Calculated properties

At the PET-MAD-S 1.6+D3(BJ) (machine-learned potential) level, InB₂N₃ in P3m1 (-2.4% [0001] uniaxial strain) shows a volume of 8.6 Å³/atom. At the SevenNet-0 (machine-learned potential) level, GeSn₂N₄ in Pm shows a volume of 15.7 Å³/atom. According to PBEsol, Sr₂TiMnO₆ in P4/mmm (remark: not the ground state) has a volume of 11.4 Å³/atom. At the PBE level, CoFe in Pm3̄m shows a volume of 11.5 Å³/atom. When it is measured, the volume is 11.66 Å³/atom (diffraction). At the PBE level, SnSiO4 in P-3m1 shows a volume of 22.3 Å³/atom. At the LAK level, pyrite-type OsSe₂ shows a volume of 18.4 Å³/atom. Experiment gives it a volume of 17.52 Å³/atom (diffraction). At the AM05 level, NiSi2 in Fm-3m shows a volume of 13.0 Å³/atom. In the lab, it shows a volume of 13.17 Å³/atom (diffraction). According to PBEsol, CuGaW₂O₈ in P2 (under biaxial strain of +0.75% in the (100) plane) has a volume of 10.8 Å³/atom. At the PET-OMat-S (machine-learned potential) level, LiZn in R3̄m shows a volume of 15.3 Å³/atom. Experiment gives LiZn (Fd-3m) a volume of 15.14 Å³/atom (diffraction). According to AM05, Cu2InAl3 in Fmm2 has a volume of 15.7 Å³/atom. At the PW91 level, W₂MoO₉ in Cmmm shows a volume of 15.4 Å³/atom. At the SevenNet-0 (machine-learned potential) level, NaLaZr₂O₆ in P4/mmm (at 4 GPa) shows a volume of 14.1 Å³/atom.